In the lab, In2LaPd (Cmcm) shows a volume of 23.24 Å³/atom (diffraction).
Task: estimate the MS1 result for In2LaPd [Fm-3m].
Answer: volume 23 Å³ per atom

Task: estimate the GFN1-xTB (tight binding) result for As2BiGa4P [I-4].
Answer: volume 27 Å³ per atom

Q: What does PBEsol give for BaCaHSb [P-6m2]?
A: The volume is 27 Å³ per atom.

Task: estimate the r²SCAN result for Hf2PdCu [P4/mmm].
Answer: volume 17 Å³ per atom